Calculated properties

* Bi2 Ge1 Te4 (R3m): rVV10 volume 34.8 Å³ per atom [experimental value: Bi2 Ge1 Te4 (R-3m): volume 29.61 Å³/atom (diffraction)]